Crystal, Symmetry, Case, Method, Atomic volume [Å³/atom], experiment
ZnTe, F-43m, +1% biaxial strain in the (110) plane, PBEsol, 28, unstrained ZnTe (F-43m): volume = 28.08 Å³/atom (diffraction)
L21 InAu2Lu, -, -, PBE, 21, volume = 19.84 Å³/atom (diffraction)
SnIn, "P63/mmc, hexagonal", -, PBE, 30, -
ScYCl6, "R3, rhombohedral", -, PET-OMat-S+D3(BJ) (machine-learned potential), 28, -